First-principles data

| formula | space group | method | calculated minimum direct energy gap [eV] | expt. |
|---|---|---|---|---|
| β-cristobalite silicon dioxide | #122 | DFT (LDA) | 5.712 | SiO2 (P42/mnm): optical gap = 8.75 eV (single crystal, 290 K, optical absorption threshold) |